SCAN gives TaRuAs (F-43m) (+3% biaxial strain in the (111) plane) a calculated smallest direct gap of 0.628 eV. MEAM (force field) gives PdV (Pmma) ([100] axis strained uniaxially by +0.75%) a lowest optical phonon at the zone centre (negative if imaginary) of 110.9 cm⁻¹. DFT (r2SCAN) predicts that V₂TaN₃ (P31m) has a density of 7.907 g/cm³, a mean distance to the nearest neighbour of 1.888 Å, a lattice constant a of 5.287 Å, a lattice constant c of 5.636 Å and a mean distance from the V site to its 4 nearest neighbours of 1.928 Å. vdW-DF-cx gives CdHgZn2Te4 (P-42m) a lowest optical phonon at the zone centre (negative if imaginary) of 29.60 cm⁻¹. MACE-MPA-0+D3(BJ) (machine-learned potential) predicts that Rb2CaSnO4 (P2/m) has a bulk modulus of 78 GPa. DFT (r2SCAN) gives ZrNbCN (Pmm2) a formation energy of -1.20 eV/atom. DFT-PBEsol predicts that HgPdTl₂F₆ (C2/m) has a mean electron effective mass of 1.33 m_e. DFT-PBEsol predicts that Cd₂SrRb₂S₄ (C2/m) ((001) biaxial strain, ε = -2%) has a static dielectric constant of 10.0. DFT (r2SCAN) predicts that RuNi₃Zn₂Ca₄ (Cm) has a density of 4.907 g/cm³, a mean distance to the nearest neighbour of 2.658 Å, a lattice constant a of 6.669 Å, a lattice constant b of 8.849 Å, a lattice constant c of 6.676 Å and a β of the conventional cell of 102.5 °. DFT (r2SCAN) gives FeNa₂O₂ (P-3m1) (remark: not the ground state) a density of states within about 0.2 eV of the Fermi level of 0.386 states/eV per atom, a spin polarisation near the Fermi level of -79.97 % and a largest spin moment on one atom of 3.971 μB. r2SCAN+SOC gives Pt₂Hf (Cmcm) (lattice fixed to that of TaPt₂) a density of states within about 0.2 eV of the Fermi level of 0.639 states/eV per atom. As measured, unstrained SiC (cubic, F-43m) has a smallest direct gap of 6.0 eV (300 K). HSE03 gives 2H-silicon carbide ([1-100] axis strained uniaxially by -1.2%) a calculated smallest direct gap of 4.848 eV. GFN1-xTB (tight binding) predicts that Al₂GaP₃ (P3m1) has a volume of 21.8 Å³/atom. MACE-MPA-0+D3(BJ) (machine-learned potential) gives AgYBa₂O₄ (P4/mmm) a volume of 20.4 Å³/atom. DFT (r2SCAN) predicts that Ba3SiO5 (P-43m) has a static dielectric constant of 14.8. DFT-PBEsol gives Al₃Fe₄Ge (Im-3m) a volume of 11.4 Å³/atom. WC predicts that HfTiMnPt (P4mm) has a density of states within about 0.2 eV of the Fermi level of 0.653 states/eV per atom and a mean Fermi velocity of 3.780 10⁵ m/s. DFT (r2SCAN) predicts that InB5P3Sb3 (P3m1) has a volume of 17.2 Å³/atom. PET-OMAD-S (machine-learned potential) predicts that HgZnZr₂Sc₈ (I4/mmm) ([110] axis strained uniaxially by +2%) has a lowest optical phonon at the zone centre (negative if imaginary) of 58.46 cm⁻¹. hybrid DFT (HSE06) gives InCdPSe (R3m) ([0001] axis strained uniaxially by -3%) a calculated smallest direct gap of 1.254 eV. hybrid DFT (HSE06) predicts that Ag₂RbCsTe₂ (P-3m1) has a density of 5.199 g/cm³, a mean distance to the nearest neighbour of 3.160 Å, a lattice constant a of 4.840 Å, a lattice constant c of 10.85 Å and a mean distance from the Rb site to its 12 nearest neighbours of 3.819 Å. MACE-MPA-0 (machine-learned potential) predicts that NbLaCa₂O₆ (R3) (remark: without LO-TO splitting) has a highest zone-center phonon frequency of 678 cm-1. DFT (r2SCAN) predicts that Fe₂CaI₆ (C2/m) (lattice fixed to that of PbFe₂I₆) has a net magnetic moment of 0.89 μB/atom. As measured, unstrained WP2 (Cmc21) has a band gap of 0 eV (a metal, no gap). MS-B86bl predicts that tungsten diphosphide (Cmc2₁) ((001) biaxial strain, ε = -1%) has a calculated band gap of 0.00 eV.